- Pt7Ni2 in P-31m, at 5 GPa: r²SCAN min. optical phonon freq. at Γ (imag. as negative) 65.85 cm-1
- BeInAlS4 in I-4: HSE me* 0.28 m0
- HfRh₂Cu in P4/mmm: GGA-PBEsol Debye temperature ΘD from the average sound velocity 371.0 K
- Cd₅ZnS₂Te₄ in P3m1: GGA-PBEsol average volume per atom 29.8 Å³ per atom
- GaAl₃N₃As in P3m1: rVV10 calculated energy gap 0.00 eV
- LiRh₂Sn in Fm3̄m: PET-OMat-S (machine-learned potential) min. optical phonon freq. at Γ (imag. as negative) 171.7 cm-1
- Li₂MgSnTe₄ in P2/m: vdW-DF2 ΔEf -0.66 eV per atom
- Sn₃S₂I₂ in C2/m: GGA-PBEsol average volume per atom 32.2 Å³ per atom
- LiAgGa₂Te₄ in I4̄, +2.4% [110] uniaxial strain: r²SCAN (remark: without LO-TO splitting) highest-frequency Γ mode without LO–TO splitting 307 cm-1
- Ga₂Al₃PAs₄ in R3m: r²SCAN density 4.096 g/cm^3, average nearest-neighbor distance ⟨dNN⟩ 2.429 angstrom, unit-cell parameter a 3.983 angstrom, c 48.78 angstrom, average nearest-neighbor distance at the 4-coordinate As site 2.448 angstrom
- YLuV₂Se₈ in I4̄, biaxial ε∥ = -0.75%, (001) plane: HSE12 calculated energy gap 1.16 eV
- CaGa₂S₂Te₂ in C2: GGA-PBEsol K0 31 GPa
- Ag₄CaAs₂ in R3̄m: r²SCAN+D3(BJ) ΔEf -0.36 eV per atom
- MnFe₂Co₃ in P4/mmm, biaxial ε∥ = +2.4%, (110) plane: GGA-PBEsol min. optical phonon freq. at Γ (imag. as negative) 137.4 cm-1
- CsVOBrCl₃ in P1, biaxial ε∥ = -2%, (100) plane: N12-SX calculated energy gap 2.13 eV
- SrC₂N₂Se₂ in C2/c: GW (G0W0@r²SCAN) calculated energy gap 5.77 eV
- TaHfMoRh in P4mm: HSE (remark: without LO-TO splitting) highest-frequency Γ mode without LO–TO splitting 244 cm-1
- orthorhombic LaYO₃ in Pnma: B3LYP calculated smallest direct gap 6.662 eV
- KClF₆ in R3̄: SevenNet-l3i5 (machine-learned potential) (remark: doubtful) average volume per atom 14.9 Å³ per atom
- Zr₄CN₃ in R3̄m: PET-MAD-S 1.6 (machine-learned potential) (remark: without LO-TO splitting) highest-frequency Γ mode without LO–TO splitting 560 cm-1
- Au, biaxial ε∥ = -3%, (111) plane: EAM (force field) average volume per atom 16.6 Å³ per atom; vs expt.: unstrained Au (Fm-3m): volume = 16.96 Å³/atom (diffraction)
- Hg₂Cd₂Se₃Te in P4̄m2: LDA G_VRH 15.01 GPa, Hill-averaged Young's modulus 41.27 GPa, elastic constant C11 80.11 GPa, elastic constant C12 36.54 GPa, elastic constant C13 48.75 GPa, elastic constant C33 64.51 GPa
- Ti₂Se in P6₃/mmc, constrained to the Zr₂Se lattice: HSE DOS within ~0.2 eV of EF 0.636 states/eV per atom
- RbScTe₂ in P6₃/mmc: r²SCAN+D3(BJ) average volume per atom 33.5 Å³ per atom
- CdV₂Te₄ in C2/m: GGA-PBEsol (remark: without LO-TO splitting) highest-frequency Γ mode without LO–TO splitting 247 cm-1
- BeO in P4₂/mnm, (110) biaxial strain, ε∥ = +4.5%, ε⊥ = 0: r²SCAN average nearest-neighbor distance ⟨dNN⟩ 1.673 angstrom, distance from beryllium to the closest atom in its first coordination shell 1.661 angstrom, maximum first-shell bond length around beryllium 1.712 angstrom
- CoPt₄ in I4/mmm: LDA DOS within ~0.4 eV of EF 1.380 states/eV per atom, spin polarization near EF -14.50 %, largest local spin magnetic moment μ_spin 1.864 μ_B
- ScIrGa in P6̄m2: LAK DOS within ~0.2 eV of EF 0.446 states/eV per atom, average band velocity magnitude at EF 5.404 10⁵ m/s
- CrB₄ in Immm, +0.8% [100] uniaxial strain: r²SCAN maximum first-shell bond length around boron 1.857 angstrom, mean ε_trans -0.112 %
- SnBrI₃ in P2₁: r²SCAN+D3(BJ) K0 5 GPa
- Rb2SrPb2Se4 in C2/m: LDA hole effective mass (harmonic mean over directions) 0.955 m0
- CaCu₃Ge in P4mm: GGA-PBEsol average volume per atom 16.6 Å³ per atom